First-principles data

Ag2CdSnSeS3 (space group Cm) | r2SCAN+rVV10 | formation energy -0.42 eV per atom
Mg2CdZn2Te5 (space group I-4m2) | DFT-r2SCAN | formation energy -0.75 eV per atom
Ba4BiO6 (space group R-3c) | DFT-r2SCAN | formation energy -2.39 eV per atom
B20 FeGe | DFT-PBEsol | formation energy -0.18 eV per atom
anhydrite (CaSO4) | r2SCAN+rVV10 | formation energy -2.45 eV per atom [experiment: formation enthalpy -1434.1 kJ/mol, or -2.4773 eV/atom (insoluble form, 298 K)]
RhSbTe (space group P213) | DFT-r2SCAN | formation energy -0.56 eV per atom
Zn3BeTe4 (space group P-43m) | r2SCAN+rVV10 | formation energy -0.50 eV per atom
YSc2N3 (space group P-3m1) | r2SCANh | formation energy -2.07 eV per atom
Li4Bi2O5 (space group P-1) | DFT-r2SCAN | formation energy -1.69 eV per atom
Sr3CaO4 (space group Cmmm) | r2SCAN+rVV10 | formation energy -3.08 eV per atom
K3NaRu2O8 (space group C2/c) | DFT-r2SCAN | formation energy -1.48 eV per atom
beta-Si3N4 | DFT-HSE06 | formation energy -1.19 eV per atom [experiment: formation enthalpy -828 kJ/mol (powder, 298.15 K, fluorine combustion calorimetry)]
Pr2Co2GaC (space group Immm) | DFT-r2SCAN | formation energy -0.33 eV per atom
Fe5GaGe2 (space group I4/mmm) | DFT-r2SCAN | formation energy 0.01 eV per atom
Pb2CrO5 (space group C2/m) | DFT-HSE06 | formation energy -1.37 eV per atom [experiment: formation enthalpy -1172 kJ/mol (298.15 K, acid solution calorimetry)]
ScInTe2 (space group R-3m) | DFT-r2SCAN | formation energy -1.00 eV per atom
MoTeS (space group P-3m1) | r2SCAN+rVV10 | formation energy -0.57 eV per atom
Hf3C2N (space group Immm) | DFT-r2SCAN | formation energy -1.45 eV per atom
Ca2CuIn3 (space group P3m1) | DFT-r2SCAN | formation energy -0.41 eV per atom
Tm4B3C4 (space group P-1) | DFT-r2SCAN | formation energy -0.68 eV per atom
rippite (KNbSi2O7) | DFT-HSE06 | formation energy -2.82 eV per atom
Rh (space group Fm-3m) | DFT-r2SCAN | formation energy 0.00 eV per atom
CoGeS (space group P21/c) | DFT-r2SCAN | formation energy -0.36 eV per atom
RbIn2As2 (space group P63/mmc) | r2SCAN+rVV10 | formation energy -0.41 eV per atom
WO3 (space group P21/c) | r2SCANh | formation energy -2.27 eV per atom [experiment: WO3 (yellow, P21/c): formation enthalpy -840 kJ/mol, or -2.18 eV/atom (298 K)]
InRuO4 (space group P2/c) | DFT-r2SCAN | formation energy -1.37 eV per atom
Ag2MgSiS4 (space group I-42m) | DFT-r2SCAN | formation energy -0.76 eV per atom
HfZr7 (space group Immm) | DFT-r2SCAN | formation energy 0.03 eV per atom
Y2PdSb2 (space group R3m) | DFT-r2SCAN | formation energy -1.27 eV per atom
Sr4MgIn3 (space group R-3m) | DFT-r2SCAN | formation energy -0.43 eV per atom
Ag2CdSnS4 (space group Pmn21) | DFT-r2SCAN | formation energy -0.46 eV per atom [experiment: Ag2CdSnS4 (phase not stated): formation enthalpy -383.3 kJ/mol (298 K)]
CaLu2Te4 (space group P2/m) | r2SCAN+rVV10 | formation energy -1.65 eV per atom